When Sn$_4$PbS$_2$Se$_3$ [#44] (pressure: 3 GPa) is calculated with PET-OMat-S (machine-learned potential) (remark: without LO-TO splitting), the top optical phonon is 197 cm⁻¹.
When Cu$_2$CdSnTe$_4$ [#121] (+0.8% axial strain in the [001] direction) is calculated with r2SCAN (remark: without LO-TO splitting), the top optical phonon is 186 cm⁻¹. As measured, unstrained Cu2CdSnTe4 (I-42m) has a highest zone-centre phonon of 196 cm⁻¹ (powder, Raman).
When ScPS [#129] (with the lattice vectors of ScAsS) is calculated with HSE06 (remark: without LO-TO splitting), the top optical phonon is 278 cm⁻¹.
When CrB-type YSi is calculated with HISS (remark: without LO-TO splitting), the top optical phonon is 357 cm⁻¹.
When LaRhTe [#216] is calculated with r2SCAN (remark: without LO-TO splitting), the top optical phonon is 152 cm⁻¹.
We ran PBEsol on ordered AcLuTe$_{2.5}$S$_{0.5}$ [#8] (remark: without LO-TO splitting) and found that its top optical phonon is 214 cm⁻¹.
We ran PBEsol on ordered AlAs$_{0.2}$Sb$_{0.8}$ [#160] (pressure: 0.5 GPa) (remark: without LO-TO splitting) and found that its top optical phonon is 356 cm⁻¹.
When VN2F4 [P-1] is calculated with vdW-DF2 (remark: without LO-TO splitting), the top optical phonon is 2415 cm⁻¹.
When VRu$_2$Si [#123] is calculated with r2SCAN (remark: without LO-TO splitting), the top optical phonon is 402 cm⁻¹.
When Sn$_2$Si$_3$C$_3$ [#6] ((100)-plane biaxial strain: -0.5%) is calculated with PET-MAD-S 1.6 (machine-learned potential) (remark: without LO-TO splitting), the top optical phonon is 1073 cm⁻¹.
We ran PET-OMAD-S (machine-learned potential) on B19 VPt [Pmma] (remark: without LO-TO splitting) and found that its top optical phonon is 265 cm⁻¹.
We ran PET-OMat-S (machine-learned potential) on BaRu$_2$C$_2$ [#139] (remark: without LO-TO splitting) and found that its top optical phonon is 512 cm⁻¹.
When SnBr$_2$I$_2$ [#15] (pressure: 3 GPa) is calculated with rVV10 (remark: without LO-TO splitting), the top optical phonon is 244 cm⁻¹.
We ran HSEsol on MgPd$_2$In$_3$ [#191] (remark: without LO-TO splitting) and found that its top optical phonon is 252 cm⁻¹.
When NbAs [#109] (+2.4% (100) biaxial strain, out-of-plane dimension fixed) is calculated with PET-MAD-S 1.6 (machine-learned potential) (remark: without LO-TO splitting), the top optical phonon is 251 cm⁻¹. When unstrained NbAs (non-centrosymmetric body-centred tetragonal (NbAs type), I41md) is measured, the highest zone-centre phonon is 268.2 cm⁻¹ (single crystal, 300 K, polarized micro-Raman).
When AlAgZn [#187] (with the lattice vectors of MgAgZn) is calculated with r2SCAN (remark: without LO-TO splitting), the top optical phonon is 176 cm⁻¹.
We ran r²SCAN+D3(BJ) on ordered Cs$_{0.25}$K$_{0.75}$H [#139] (remark: without LO-TO splitting) and found that its top optical phonon is 723 cm⁻¹.
When fergusonite LuNbO$_4$ ((001)-plane biaxial strain: +1%) is calculated with HSE06 (remark: without LO-TO splitting), the top optical phonon is 826 cm⁻¹.
When AgCd2InS4 [I-42m] (-1.5% biaxial strain in the (001) plane) is calculated with LDA (remark: without LO-TO splitting), the top optical phonon is 321 cm⁻¹.
When Rb$_2$ZrCl$_6$ [#148] is calculated with r²SCAN+D3(BJ) (remark: without LO-TO splitting), the top optical phonon is 334 cm⁻¹.
When ordered Hg$_{0.5}$Zn$_{0.5}$Se [#160] is calculated with PBEsol (remark: without LO-TO splitting), the top optical phonon is 221 cm⁻¹.
We ran HSE06 on ScPtNi$_2$ [#123] (pressure: 10 GPa) (remark: without LO-TO splitting) and found that its top optical phonon is 294 cm⁻¹.
When Lu$_3$ScC$_2$F$_4$ [#8] is calculated with PBEsol (remark: without LO-TO splitting), the top optical phonon is 631 cm⁻¹.
We ran r2SCAN on Bi$_2$O$_2$Te [#139] (remark: without LO-TO splitting) and found that its top optical phonon is 392 cm⁻¹.
When SnSb$_2$Te$_4$ [#166] (-1% axial strain in the [1-100] direction) is calculated with rVV10 (remark: without LO-TO splitting), the top optical phonon is 154 cm⁻¹. Experimentally, unstrained SnSb2Te4 (R-3m) has a highest zone-centre phonon of 160.9 cm⁻¹ (Raman scattering).
When ordered Na$_{0.5}$Li$_{0.5}$InSe$_2$ [#82] is calculated with PBEsol (remark: without LO-TO splitting), the top optical phonon is 291 cm⁻¹.
We ran PET-OMAD-S (machine-learned potential) on LiYRhSb [#216] (remark: without LO-TO splitting) and found that its top optical phonon is 335 cm⁻¹.
When spinel Si$_3$N$_4$ ((111)-plane biaxial strain: +3%) is calculated with non-SCC DFTB (tight binding) (remark: without LO-TO splitting), the top optical phonon is 751 cm⁻¹. When unstrained Si3N4 (P63/m) is measured, the highest zone-centre phonon is 1047 cm⁻¹ (Raman).
We ran r2SCAN on InAl3P2Sb2 [R3m] (+1% biaxial strain in the (0001) plane) (remark: without LO-TO splitting) and found that its top optical phonon is 431 cm⁻¹.
When Nb [#70] ((010)-plane biaxial strain: -0.75%) is calculated with HSE06 (remark: without LO-TO splitting), the top optical phonon is 229 cm⁻¹.
When Mo4GeSn3 [P-43m] is calculated with r2SCAN (remark: without LO-TO splitting), the top optical phonon is 238 cm⁻¹.
We ran PBEsol on MgZr$_2$Al [#123] (remark: without LO-TO splitting) and found that its top optical phonon is 316 cm⁻¹.